DFT results

## Be4SeS3 (P-43m)
PET-OMAD-S (machine-learned potential) results
polycrystalline shear modulus in the Voigt-Reuss-Hill approximation: 59.59 GPa
E_Hill: 145.7 GPa
highest Gamma-point phonon wavenumber of the calculated cell: 642.4 cm^-1
alloy formation enthalpy from the F-43m parent compounds BeSe and BeS: 12.22 meV/atom
polycrystalline Poisson's ratio ν (Hill average): 0.223
longitudinal wave speed c_L in a polycrystal: 7.514 km/s

## antifluorite Li2S (Fm-3m), at 20 GPa
DFT-PBEsol results
polycrystalline shear modulus in the Voigt-Reuss-Hill approximation: 45.32 GPa
E_Hill: 119.6 GPa
elastic modulus C11: 160.7 GPa
elastic modulus C12: 85.72 GPa
elastic modulus C44: 51.44 GPa

## Zn2SeTe (P-4m2), biaxial ε_∥ = -3.6%, (001) plane
DFT-PBEsol results
polycrystalline shear modulus in the Voigt-Reuss-Hill approximation: 25.13 GPa
E_Hill: 66.95 GPa
elastic modulus C11: 111.8 GPa
elastic modulus C12: 33.18 GPa
elastic modulus C13: 52.45 GPa

## SnSiO4 (Cmmm)
DFT-PBEsol results
polycrystalline shear modulus in the Voigt-Reuss-Hill approximation: 128.5 GPa
E_Hill: 327.7 GPa
polycrystalline Poisson's ratio ν (Hill average): 0.275
longitudinal wave speed c_L in a polycrystal: 8.396 km/s
aggregate shear-wave velocity V_S: 4.679 km/s

## VAlNAs (P3m1)
MACE-MPA-0 (machine-learned potential) results
remark: doubtful: it relaxed to a cell whose proportions differ from the given one's by over 8%
polycrystalline shear modulus in the Voigt-Reuss-Hill approximation: 33.10 GPa
E_Hill: 89.81 GPa
elastic modulus C11: 139.6 GPa
elastic modulus C12: 99.87 GPa
elastic modulus C13: 67.45 GPa
elastic modulus C33: 191.6 GPa

## hcp lutetium
DFT-PBEsol results
polycrystalline shear modulus in the Voigt-Reuss-Hill approximation: 35.48 GPa
E_Hill: 86.39 GPa
elastic modulus C11: 99.49 GPa
elastic modulus C12: 30.12 GPa
elastic modulus C13: 23.94 GPa
elastic modulus C33: 103.8 GPa
lab value: shear modulus 27.1 GPa, Young's modulus 68.4 GPa (hcp, 300 K), C11 86.2 GPa (295 K, measured values compiled by Hearmon), C12 32 GPa (hcp, single crystal, 300 K), C13 28 GPa (single crystal, ultrasonic), C33 80.9 GPa (295 K, measured values compiled by Hearmon)

## B1 potassium hydride
PET-OMAD-S (machine-learned potential) results
polycrystalline shear modulus in the Voigt-Reuss-Hill approximation: 10.78 GPa
E_Hill: 25.76 GPa
elastic modulus C11: 30.97 GPa
elastic modulus C12: 5.63 GPa
elastic modulus C44: 9.67 GPa
polycrystalline Poisson's ratio ν (Hill average): 0.195

## In3As2Sb (I-4m2)
DFT (LDA) results
polycrystalline shear modulus in the Voigt-Reuss-Hill approximation: 25.81 GPa
E_Hill: 67.13 GPa
elastic modulus C11: 96.15 GPa
elastic modulus C12: 27.89 GPa
elastic modulus C13: 44.67 GPa
elastic modulus C33: 77.98 GPa